We ran DFT (r2SCAN) on a sheet of WMoS4 (+1% uniaxial strain in its plane, at right angles to a shortest lattice vector) and found that its ionisation energy is 6.0 eV.
When CuAu-ordered GaAlAs2 (-1% biaxial strain in the (001) plane) is calculated with DFT-PBE, the electron band mass is 0.07 mₑ.
We ran HSE06@PBE on SnZnS2 (R3m) and found that its calculated Eg (direct) is 1.721 eV.
We ran rev-vdW-DF2 on GeBi3SbTe7 (P3m1) (+1.5% biaxial strain in the (0001) plane) and found that its strain energy is 2.715 meV atom⁻¹ and its mean in-plane stress (negative in compression) is 0.942 GPa.
When InBN2 (P-4m2, No. 115) is calculated with DFT-PBE, the directionally averaged hole effective mass (harmonic mean) is 0.277 mₑ, the isotropic shear modulus μ (Hill approximation) is 109.3 GPa, the VRH-averaged elastic modulus E is 278.3 GPa, the single-crystal elastic constant C11 is 373.7 GPa and the single-crystal elastic constant C12 is 69.30 GPa.
When a sheet of PtSSe is calculated with DFT-PBEsol (remark: doubtful), the electron affinity (EA) is 4.5 eV.
We ran DFT-PBE on Ag3Cu3In2 (Pmm2, No. 25) and found that its theoretical density is 9.173 g cm⁻³, its avg. NN distance rNN is 2.789 Å, its a-axis lattice constant is 4.587 Å, its lattice parameter b is 5.851 Å, its unit cell dimension c is 5.017 Å and its mean distance between the indium site and the 12 closest atoms is 2.886 Å.
We ran DFT (r2SCAN) on ScPtSb (F-43m, No. 216) (on the lattice of ScNiSb) and found that its directionally averaged hole effective mass (harmonic mean) is 0.277 mₑ, its isotropic shear modulus μ (Hill approximation) is 78.03 GPa, its VRH-averaged elastic modulus E is 209.3 GPa, its single-crystal elastic constant C11 is 306.5 GPa and its single-crystal elastic constant C12 is 175.7 GPa.
We ran DFT (r2SCAN) on Mo3CrN4 (P-6m2) (P3m1 order with 6% unlike pairs) and found that its calculated band gap Eg is 0.0 eV.
When NiGaAlO4 (Imma, No. 74) is calculated with PBE+U, the formation enthalpy is -2.4 eV per atom.
We ran DFT-PBE on antifluorite Li2Te (Fm-3m) (+0.75% uniaxial strain along [001]) and found that its lowest q = 0 optical phonon frequency ν_opt (minus sign if imaginary) is 244.7 cm^-1.
We ran hybrid DFT (HSE06) on Ga2ScInO6 (R3, No. 146) (-2% biaxial strain in the (0001) plane) and found that its calculated band gap Eg is 4.7 eV.
We ran PBE+D3 on chalcopyrite MgSiP2 (I-42d) (+3% biaxial strain in the (001) plane) and found that its electron band mass is 0.36 mₑ.
We ran DFT-PBE on RuTaO4 (Cmmm) (remark: doubtful: it includes the strain energy of another functional's geometry) and found that its formation enthalpy is -1.9 eV per atom.
When CsCl-type rubidium chloride (+1% biaxial strain in the (110) plane) is calculated with DFT-PBEsol, the static relative permittivity is 8. In experiments on unstrained RbCl (NaCl type, Fm-3m), the static permittivity is 5.2.
When CoNiZnSn (P4mm, No. 99) is calculated with DFT-PBE, the electronic DOS in a window of about ±0.2 eV centered on the Fermi energy is 0.539 states/eV per atom, the mean Fermi velocity ⟨vF⟩ is 4.408 10⁵ m/s, the degree of spin polarisation around EF is 5.64 % and the maximum site-projected spin moment is 0.762 μB.
When RuIrGe (P4/nmm) is calculated with DFT-PBEsol, the formation enthalpy is 0.1 eV per atom.
When ScCrWO6 (P321, No. 150) is calculated with PBE+U, the formation enthalpy is -2.7 eV per atom.
When In5AlP6 (P3m1, No. 156) is calculated with PET-MAD-S 1.6 (machine-learned potential), the average volume per atom is 25 Å³/atom.
When SrPbRu2O6 (I-42m, No. 121) is calculated with MACE-MPA-0 (machine-learned potential), the formation enthalpy is -1.5 eV per atom.
We ran MACE-MPA-0 (machine-learned potential) on NbMo2GeSi5 (Cm) and found that its compression modulus is 209 GPa.
We ran SevenNet-0 (machine-learned potential) on SnGeN2 (P21/c, No. 14) and found that its lowest q = 0 optical phonon frequency ν_opt (minus sign if imaginary) is 66.19 cm^-1.
We ran DFT-PBEsol on Be3Al (P-6m2) and found that its a-axis lattice constant is 2.478 Å, its unit cell dimension c is 8.121 Å, its theoretical density is 2.078 g cm⁻³ and its avg. NN distance rNN is 2.310 Å.
We ran PBE+D3(BJ)+SOC on Al2TeSe (R3m, No. 160) and found that its average volume per atom is 27 Å³/atom.
We ran PBE+D3(BJ) on W4Se5Te3 (P3m1, No. 156) and found that its electron band mass is 0.54 mₑ.
When K2TaNbO6 (P4/mmm, No. 123) is calculated with r2SCAN+SOC (remark: without LO-TO splitting), the ω_max(Γ) is 827 cm^-1.
When CaSn (Cmcm, No. 63) (-2% uniaxial strain along [001]) is calculated with PET-OMat-S (machine-learned potential), the average volume per atom is 30 Å³/atom.
When WMoO6 (P21/m) (+1% biaxial strain in the (001) plane) is calculated with rVV10, the a-axis lattice constant is 3.913 Å, the lattice parameter b is 3.782 Å, the unit cell dimension c is 13.99 Å, the theoretical density is 6.025 g cm⁻³, the avg. NN distance rNN is 1.793 Å and the minimum first-shell coordination distance d_min of Mo is 1.692 Å.
We ran DFT-PBE on Pd4S5F3 (Imm2, No. 44) and found that its theoretical density is 4.450 g cm⁻³, its avg. NN distance rNN is 2.226 Å, its a-axis lattice constant is 7.079 Å, its lattice parameter b is 7.453 Å, its unit cell dimension c is 9.094 Å and its mean first-shell distance at the Pd site is 2.257 Å.
When AuSn8Sb (C222, No. 21) is calculated with DFT-PBE, the average volume per atom is 28 Å³/atom.
When lead monoselenide (P63/mmc, No. 194) is calculated with rev-vdW-DF2, the theoretical density is 6.608 g cm⁻³, the avg. NN distance rNN is 2.982 Å, the a-axis lattice constant is 5.165 Å, the unit cell dimension c is 6.226 Å and the minimum distance from Pb to any other atom is 2.982 Å. In experiments on PbSe (Fm-3m), the density is 8.15 g/cm³ (300 K).
We ran DFT-PBEsol on AlGaO3 (R32, No. 155) and found that its calculated band gap Eg is 3.7 eV. Experimentally, AlGaO3 (alloy, R-3c) has a band gap of 6.45 eV (film, XPS energy-loss onset).